First-principles data

Crystal	Space group	System	Theory	Remark	Calculated bandgap [eV]	measured
KNaO	Cmce	-	DFT-PBEsol	-	1.27	-
orthorhombic SeO₂	Pmc2₁, orthorhombic	uniaxial ε_[010] = +3%, ε⊥ = 0	r2SCAN+D3(BJ)	-	4.19	-
orthorhombic ZnCdAt₄	P222₁, orthorhombic	applied [010]–[001] shear of +1.8%	DFT-HSE06	-	2.67	-
ScIr2CuB2	Cmmm	-	DFT-HSE06	-	0.00	-
tetragonal ZnWO₄	I4₁/a, tetragonal	-	r2SCAN+rVV10	doubtful: it relaxed to a cell whose proportions differ from the given one's by over 8%	2.37	-
tetragonal CdGa₂S₄	P4̄2m, tetragonal	-	DFT-r2SCAN	-	2.21	CdGa2S4 (I-4): band gap 3.44 eV
tetragonal MgHgGe₂As₄	I4̄, tetragonal	uniaxial ε_[001] = +2.4%, ε⊥ = 0	r2SCANh	-	0.69	-
monoclinic Cd₂Sn₂As₂PSb	C2, monoclinic	-	DFT-PBEsol	-	0.00	-
trigonal NaCaLaF₆	P3, trigonal	-	vdW-DF	-	6.28	-
orthorhombic Ca₂Cu₃	Immm, orthorhombic	-	WC	-	0.00	-
rhombohedral Ba₂AgP	R3̄m, rhombohedral	-	DFT-HSE06	-	1.19	-
triclinic TlCdInI₅Br	P1, triclinic	-	DFT-HSE06	-	2.47	-